* CdZn4S5 in R3m: r²SCAN hole effective mass (harmonic mean over directions) 0.591 m0
* rock-salt YSe in Fm-3m: PBE volume 24.0 Å3/atom; vs measured: volume 23.19 Å³/atom (diffraction)
* FeNiP2Br2 in Pm, monoclinic, biaxially strained by -3.6% in the (001) plane: PET-OMat-S (machine-learned potential) (remark: doubtful: it relaxed to a cell whose proportions differ from the given one's by over 8%) volume 17.1 Å3/atom
* TaNbCN in P4/mmm, tetragonal, +3% strain applied along the [001] axis: PET-OMAD-S (machine-learned potential) E(ε) − E(0) 15.11 meV atom⁻¹, uniaxial tensile stress (negative in compression) 14.09 GPa
* W2CuPt in Pmm2, orthorhombic, at the lattice parameters of W2IrPt: r²SCAN electronic density of states near the Fermi level (within about 0.2 eV) 0.491 states/eV per atom, Fermi velocity averaged over the Fermi surface 4.355 10⁵ m/s
* PtPdSe2S2 in P2_1, monoclinic: PBE (remark: doubtful: it includes the strain energy of another functional's geometry) E_form -0.26 eV per atom
* Cs2SnBr3I3 in R3m, rhombohedral, biaxially strained by -2% in the (11-20) plane: PBEsol effective mass of electrons 0.19 m0
* BiNbO4 (bismuth niobate) in Cmmm, orthorhombic: PBE polycrystalline shear wave velocity 2.789 km/s, Debye temperature from elastic constants 380.9 K
* HfSnS2Se2 in P3m1, -1.5% biaxial strain in the (0001) plane: HSE06@PBE calculated smallest direct gap 1.966 eV
* Ca3Au3SbPAs in P-6, hexagonal: PBEsol E_form -0.81 eV per atom
* SiO2 (silica) in Cmcm, orthorhombic, biaxially strained by +1% in the (100) plane: r²SCAN unit-cell edge length a 9.240 Å, b 10.45 Å, c lattice constant 9.083 Å, mass per unit volume 1.821 g/cm³, ⟨dNN⟩ 1.607 Å, shortest center-to-vertex distance in the O coordination polyhedron 1.601 Å; vs measured: unstrained SiO2 (α): density 2.6 g/cm³
* delta-CsPbI3 in Pnma: PBE calculated energy gap 2.46 eV
* SnReO5 in Amm2, orthorhombic: SCAN (remark: doubtful) electronic density of states near the Fermi level (within about 0.4 eV) 0.348 states/eV per atom
* YSc4InN6 in P4mm, tetragonal: PBE0 calculated smallest direct gap 1.833 eV
* MoWTe4 in P-6m2: HSEsol calculated smallest direct gap 1.228 eV
* YLuO3 in P3m1, trigonal, biaxially strained by -2% in the (0001) plane: PET-OMAD-S (machine-learned potential) E(ε) − E(0) 2.796 meV atom⁻¹, avg. in-plane stress (+ = tension) -1.765 GPa
* CaSO4 in F-43m, at 3 GPa: PBEsol (remark: doubtful) hole effective mass (harmonic mean over directions) 3.519 m0
* ordered Ge0.125Si0.875 in Pm, monoclinic, +3% [010]/[100] shear strain: PBEsol minimum optical phonon frequency ω_min at the Γ point (imaginary modes negative) 78.38 cm⁻¹
* marcasite-type RuSb2 in Pnnm, -1% biaxial strain in the (001) plane: PBEsol calculated energy gap 0.00 eV; vs measured: unstrained RuSb2 (Pnnm): band gap 0.3 eV (powder, 300 K, thermal activation of conductivity)
* TiVCl6 in P-31m, trigonal, -1.6% strain applied along the [0001] axis: PBE+D3(BJ) electronic density of states near the Fermi level (within about 0.2 eV) 0.678 states/eV per atom, spin polarization near EF 75.50 %, maximum site-projected spin moment 1.829 Bohr magnetons, uniaxial tensile stress (negative in compression) -1.351 GPa
* SrPbSe2 in R-3m, rhombohedral: LDA minimum optical phonon frequency ω_min at the Γ point (imaginary modes negative) 65.07 cm⁻¹
* Li5PS4Cl2 in Amm2, orthorhombic: PBEsol E_form -1.26 eV per atom
* ordered Ga0.25Al0.75As in Cm, monoclinic, +1.5% [001]/[010] shear strain: GFN1-xTB (tight binding) E(ε) − E(0) 0.439 meV atom⁻¹, tangential stress 0.421 GPa
* In (indium) in C2/m, monoclinic: PBE electronic density of states near the Fermi level (within about 0.4 eV) 0.488 states/eV per atom
* CuAl3 in Pm-3m, cubic: WC (remark: doubtful: it includes the strain energy of another functional's geometry) relative total energy (C2/m phase taken as zero) 12.88 meV atom⁻¹
* Nb2O5 (niobium(V) oxide) in Pmmn, orthorhombic, -2% strain applied along the [001] axis: CHGNet 0.3.0 (machine-learned potential) E(ε) − E(0) 3.447 meV atom⁻¹, uniaxial tensile stress (negative in compression) -4.228 GPa
* GeSi7C8 in Cm: GFN1-xTB (tight binding) effective mass of electrons 0.54 m0
* Pb3STe2 in I4/mmm, tetragonal: PET-MAD-S 1.6 (machine-learned potential) E_form -0.54 eV per atom
* CuAlNCl in R3m, rhombohedral: PBEsol calculated energy gap 0.00 eV
* PbGe in F-43m, cubic, at the lattice parameters of SnGe: r2SCAN+SOC calculated energy gap 0.00 eV
* MoSe2 (molybdenum diselenide), 2D slab: LDA IP 5.62 eV
* ordered GeS0.5Se0.5, 2D slab: PBEsol E_form -0.20 eV per atom